According to anisotropic Eliashberg theory in PBEsol, AsLiNbSi (No. 129) has a critical temperature within the anisotropic Migdal–Eliashberg formalism of 0.3 K.
According to HSE06 hybrid DFT, InPS4 (Cmcm) has a theoretical Eg of 2.3 eV. Measurements on InPS4 (I-4) find a band gap of 3.44 eV.
According to r²SCAN, of the electrons alone, at long wavelengths, AlF6K2Na (No. 225) has a Δn of 0.000 and an optical index n of 1.399. Measurements on it find a refractive index of 1.376 (elpasolite, at 589 nm).
At the r2SCAN meta-GGA level, BaCo2Ge2O7 (No. 63) shows a theoretical Eg (direct) of 1.59 eV.
At the GGA-PBEsol level, monoclinic AlNbO4 shows a thermal pressure coefficient at 300 K (PBEsol) of 1.95 MPa/K.
At the r²SCAN+rVV10 level, Cl12LiNa2Pr3 (No. 1) shows an enthalpy of formation of -2.5 eV/atom.
According to r2SCAN meta-GGA, Mg2Pd5Pb (P4/mmm) has a density ρ of 10.06 g/cm^3, a decomposition energy (negative if stable) of 48 meV/atom, a cohesive energy of the solid of 3.85 eV/atom and a total density of states (TDOS) at EF of 0.21 per eV per atom.
According to r²SCAN, from the Fermi surface, KLaMo2O6 (No. 225) has an average Drude plasma frequency of 3.35 eV.
According to r²SCAN+rVV10, CdCl12Y4 (No. 12) has a net spin moment of 0.0 μB per atom.
At the r2SCAN meta-GGA level, OsPTh (No. 129) shows a maximum magnetic moment on an individual atom of 0.29 μ_B, a saturation magnetic polarisation Js of 0.18 T, a magnitude of the spin polarisation of the Fermi-level density of states of 27 % and an energetic preference for ferromagnetism over the lowest-lying alternative ordering of 14.8 meV per magnetic atom.
According to r2SCAN meta-GGA, HfO35Ta15 (No. 1) has a net spin moment of 0.0 μB per atom.
According to r2SCAN meta-GGA, Au2ThTl (No. 225) has a density ρ of 14.77 g/cm^3, a decomposition energy (negative if stable) of 20 meV/atom, a cohesive energy of the solid of 4.28 eV/atom and a total density of states (TDOS) at EF of 0.45 per eV per atom.
At the r2SCAN meta-GGA level, BaGa2Pt2 (No. 14) shows a net spin moment of 0.0 μB per atom.
At the r2SCAN meta-GGA level, GaRu4Ta3 (No. 229) shows a volume per atom of 15 A^3/atom.
At the r2SCAN meta-GGA level, chalcopyrite AlCuS2 shows a theoretical Eg (direct) of 2.28 eV. In the lab, it shows a band gap of 3.49 eV (chalcopyrite).
At the PBEsol, of the electrons alone, at long wavelengths level, PbS3Zr (No. 62) shows an optical index n of 3.655 and a Δn of 0.011.
According to r2SCAN meta-GGA, ordered LiSn0.5Ge0.5 (No. 123) has a density ρ of 4.70 g/cm^3, a decomposition energy (negative if stable) of 39 meV/atom, a cohesive energy of the solid of 2.85 eV/atom and a total density of states (TDOS) at EF of 0.30 per eV per atom.
At the r²SCAN+rVV10 level, Cu2KS2 (No. 62) shows a second-largest principal plasma energy ħω_p as a fraction of the largest of 0.65.
According to r2SCAN meta-GGA, C2CsPdRb (No. 156) has a density ρ of 4.13 g/cm^3, a decomposition energy (negative if stable) of 14 meV/atom and a cohesive energy of the solid of 4.19 eV/atom.
At the r²SCAN+rVV10 level, Bi2Co2NbSc (No. 122) shows an electron density-of-states effective mass of 3.19 m_e, a m*e along the lightest axis of 1.04 m_e, a maximum directional electron effective mass of 4.86 m_e, an interband spacing to the next-higher band at the electron band edge of 0.23 eV, a hole density-of-states effective mass of 4.67 m_e and a minimum eigenvalue of the hole effective-mass tensor of 1.51 m_e.
According to GGA-PBEsol, TiMo2 (I4/mmm) has an ωln of 22.5 meV and a λep⟨(ħω)²⟩ of 205 meV².
According to GGA-PBEsol, BH4K5Rb2 (No. 119) has a net spin moment of 0.0 μB per atom.
At the r²SCAN+rVV10 level, K2TiS3 (Imm2) shows a volume per atom of 25 A^3/atom.
At the r2SCAN meta-GGA level, Br2O5Sb4 (No. 14) shows a net spin moment of 0.0 μB per atom.